Computed values

| Crystal | Space group | observed | Theory | Mean atomic volume [Å³ per atom] |
|---|---|---|---|---|
| CaPtP | I41md | - | PBEsol | 19.1 |
| B1 Lu1 O3 | Cmcm, orthorhombic | B1 Lu1 O3 (R-3c): volume = 11.31 Å³/atom (diffraction) | r2SCAN | 11.7 |
| Mn2ZnAs2 | P-4m2 | Mn2ZnAs2 (P-3m1): volume = 19.13 Å³/atom (diffraction) | r²SCAN+rVV10 | 19.8 |
| Al1 B1 O6 Sc2 | P2_1/m, monoclinic | - | r2SCAN | 11.2 |